r2SCAN gives AuPd5Eu2H (space group No. 46) a formation energy from the elements of -0.6 eV/atom.
r2SCAN predicts that SrHgC2O6 (space group No. 148) has a formation energy from the elements of -1.7 eV/atom.
r2SCAN predicts that Re2WB6 (space group No. 63) has a formation energy from the elements of -0.4 eV/atom.
r2SCAN gives Au2IrGd6 (space group No. 189) a shear modulus μ of 16 GPa and an E of 43 GPa.
rev-vdW-DF2 gives As2Te3 (space group P1) a theoretical density of 6.04 g/cm³, a decomposition energy ΔE_d (compound minus competing phases) of 44 meV/atom and a total density of states (TDOS) at E_F of 0.07 per eV per atom. Experiment gives As2Te3 (C2/m) a density of 6 g/cm³ (300 K).
r2SCAN predicts that Bi3Ca (space group No. 51) has a magnetic moment per atom of 0.0 μB/atom.
r2SCAN+rVV10 gives MgLuNaSe3 (space group No. 160) a magnetic moment per atom of 0.0 μB/atom.
HSE06 gives Bi2SrO6 (space group No. 162) a calculated energy band gap of 2.8 eV. In the lab, it shows an optical gap of 1.93 eV (diffuse reflectance).
r2SCAN+U predicts that NiK5Si2O8 (space group No. 9) has a formation energy from the elements of -2.2 eV/atom.
r2SCAN gives ZnPtNi4Mn4 (space group No. 166) a maximum magnetic moment on an individual atom of 3.80 μ_B, a saturation magnetic polarisation J_s of 1.76 T, an abs(P(E_F)) of 24 % and an energy advantage of parallel spin alignment over the best alternative arrangement of 34 meV per magnetic atom.
r2SCAN+U predicts that monoclinic iron(III) niobate (space group No. 13) has a maximum magnetic moment on an individual atom of 3.98 μ_B, a saturation magnetic polarisation J_s of 0.00 T and an energy advantage of parallel spin alignment over the best alternative arrangement of -12.6 meV per magnetic atom.
r2SCAN+rVV10 gives Mo3SnS3 (space group No. 176) a magnetic moment per atom of 0.0 μB/atom.
DD-r2SCANH with spin-orbit coupling predicts that zircon-type hafnium silicate has a calculated energy band gap of 8.6 eV. In experiments on HfSiO4 (amorphous), the band gap is 6.0 eV.
r2SCANh gives SnMgP2 (space group No. 122) a formation energy from the elements of -0.4 eV/atom.
r2SCAN gives AuBa3 (space group No. 167) a volume of 54 A^3/atom.
r2SCAN predicts that TiKSe2 (space group No. 166) has a theoretical density of 4.22 g/cm³, a decomposition energy ΔE_d (compound minus competing phases) of 27 meV/atom, a cohesive energy of 4.07 eV/atom and a total density of states (TDOS) at E_F of 0.31 per eV per atom.
HSE06 gives K2VAsO5 (space group Pma2) a calculated minimum direct band gap of 1.08 eV.
GW (G0W0@r2SCAN) gives Ta3NaO8 (space group No. 72) a calculated energy band gap of 4.5 eV.
r2SCAN gives V2Cs4O7 (space group No. 12) a formation energy from the elements of -2.5 eV/atom.
HSE06 gives KSbSeS (space group No. 9) a calculated energy band gap of 1.9 eV.
r2SCAN gives CuB3Se5 (space group No. 1) a formation energy from the elements of -0.1 eV/atom.
a learned potential, quasi-harmonic to first order, on a structure that the potential relaxed and DFT didn't gives Sc2HgSe4 (space group No. 227) a direction-averaged linear CTE at 300 K (MLIP) of 6.9 ppm/°C, a mean α_L (ML potential, 300–1000 K) of 7.3 ppm/°C, a Grüneisen parameter γ at 300 K (MLIP) of 0.92, a (∂P/∂T)_V at 300 K from a machine-learned interatomic potential of 1.44 MPa/K, a linear thermal expansion coefficient along the a axis at 300 K from a machine-learning potential of 6.9 ppm/°C and a b-axis CTE at 300 K (ML potential) of 6.9 ppm/°C.
PBE predicts that IrF4 (space group Fdd2) has a theoretical density of 6.40 g/cm³, a decomposition energy ΔE_d (compound minus competing phases) of 28 meV/atom, a cohesive energy of 3.77 eV/atom and a total density of states (TDOS) at E_F of 0.65 per eV per atom.
r2SCAN+U gives Sr2NiWO6 (space group I4/m) a calculated minimum direct band gap of 3.46 eV. In the lab, it shows a band gap of 3.3 eV (powder, UV-vis diffuse reflectance).